Compound; Space group; Case; Theory; Remark; Result; measured
3R-tungsten disulphide; R3m; -; HSE06+D3(BJ); -; computed lowest direct band-gap energy E_dir 2.337 eV; smallest direct gap 2.06 eV (3R, 77 K, A exciton transition energy, exciton binding not added)
ordered Sn0.4Si0.2Ge0.4; R3m; under 8 GPa; r²SCAN; -; change in cell volume -10.39 %; -
Au2AsPO8; C2; +3.6% uniaxial strain along [010], other dimensions held; r²SCAN; doubtful: two programs disagree under PBEsol; "mean nearest-neighbor separation 1.682 Å; minimum first-shell coordination distance d_min of As 1.697 Å; largest As–ligand distance in the first coordination shell 1.701 Å"; -
ScPdSn; P63mc; -; PET-MAD-S 1.6 (machine-learned potential); -; minimum optical phonon frequency ω_min at the Γ point (imaginary modes negative) 77.64 1/cm; -
KAuSeS; Pmc21; -; SevenNet-0 (machine-learned potential); -; atomic volume 27.5 Å³ per atom; -
Ni3Ag3O4; R-3m; -; LDA; -; total magnetic moment per atom 0.10 μB/atom; -
V2SiSb3; P-4m2; -; r²SCAN; -; "phonon-induced electrical resistivity parallel to the basal plane at 300 K 75.10 μΩ-cm; phonon-limited resistivity along the c axis at 300 K 104.4 μΩ-cm; λep 0.347; 300 K electron mean free path 3.859 nm"; -
CuAu-ordered Ga0.5Al0.5As; -; under 4 GPa; r²SCAN; -; "minimum optical phonon frequency ω_min at the Γ point (imaginary modes negative) 88.54 1/cm; κl,avg (300 K) 49.46 W m⁻¹ K⁻¹; κL (⊥ c, 300 K) 51.06 W m⁻¹ K⁻¹; κl,avg (300 K, no isotope scattering) 50.30 W m⁻¹ K⁻¹"; Ga0.5Al0.5As (alloy, F-43m) at ambient pressure: thermal conductivity 11 W/(m K) (alloy)
Ba2Ra4As3I3; P-1; -; r²SCAN; -; atomic volume 44.9 Å³ per atom; -
Mn6SiGe2; P-62m; -; MACE-MPA-0 (machine-learned potential); doubtful: it relaxed to a cell whose proportions differ from the given one's by over 8%; bulk modulus 108 GPa; -
Ge2SiN4; Imma; -0.75% equibiaxial strain in (001); r²SCAN; -; "a-axis length 5.636 Å; b-axis length 5.664 Å; lattice constant c 8.104 Å; mass per unit volume 5.889 g/cc; mean nearest-neighbor separation 1.887 Å; minimum first-shell coordination distance d_min of Si 1.895 Å"; -
tetragonal germanium monophosphide; I4mm; -; SCAN; -; atomic volume 17.8 Å³ per atom; GeP (C2/m): volume 20.75 Å³/atom (90 K, diffraction)
Nb3W2Mo2; R-3m; -; SG4; -; DOS within ~0.2 eV of EF 0.524 states/eV per atom; -
MgZn2SSe2; I-4m2; -; r²SCAN; -; atomic volume 22.7 Å³ per atom; -
ScZr2HgN; P4/mmm; -; rev-vdW-DF2; -; DOS within ~0.2 eV of EF 0.591 states/eV per atom; -
CrFePt2Pd2Cu2; C222; -; r2SCAN+rVV10; not the ground state; atomic volume 13.6 Å³ per atom; -
PdInAu2Sn2; R3m; -; MACE-MPA-0 (machine-learned potential); without LO-TO splitting; highest Γ-point phonon frequency 157 1/cm; -
Sc3Te2Se; P-3m1; -; PBEsol; -; bulk modulus 75 GPa; -
MgVN2; R-3m; -; r²SCAN; -; "mass per unit volume 4.712 g/cc; mean nearest-neighbor separation 2.063 Å; a-axis length 2.904 Å; lattice constant c 14.95 Å; avg. NN distance at the V site (6 neighbors) 2.035 Å"; -
W2O2Cl5F; C2/m; -; HSE06; -; computed band gap 0.00 eV; -
VAg4; C2/m; -; HISS; -; "DOS within ~0.4 eV of EF 0.293 states/eV per atom; largest on-site spin moment 2.784 μB"; -
TlKHgTe; F-43m; -; PET-OMat-S (machine-learned potential); -; minimum optical phonon frequency ω_min at the Γ point (imaginary modes negative) 34.61 1/cm; -
Zn5CdS2Se4; P1; -; HSE06; -; computed lowest direct band-gap energy E_dir 2.463 eV; -
Mg2Cd2SeS3; P1; -; HSE06; -; computed band gap 2.68 eV; -
YCuIn5; P4/mmm; -; r2SCAN+SOC; -; atomic volume 23.1 Å³ per atom; -
Hf2ZrNbN4; P4mm; -; PBEsol; -; minimum optical phonon frequency ω_min at the Γ point (imaginary modes negative) 112.0 1/cm; -
Ag2InGaTe4; I-4; -; rev-vdW-DF2; doubtful: the gap is so narrow that the bands may be crossed or inverted; computed band gap 0.02 eV; AgGa0.5In0.5Te2 (alloy, I-42d): band gap 1.14 eV (film, optical absorption)
Zr2CuAl2; P4/mbm; -; PET-OMat-S (machine-learned potential); -; atomic volume 18.2 Å³ per atom; -
BePb2Sn3Te6; C2/m; -; HSE12s+SOC; doubtful: the gap is so narrow that the bands may be crossed or inverted; computed band gap 0.11 eV; -
HfTiSi4; C2/m; -; HSE06; -; DOS within ~0.2 eV of EF 0.344 states/eV per atom; -
HfZrGe2O8; I-4m2; +1.5% equibiaxial strain in (100); PET-OMat-S (machine-learned potential); -; atomic volume 12.2 Å³ per atom; -
BaCu2Al; R-3m; -; r²SCAN; -; atomic volume 23.0 Å³ per atom; -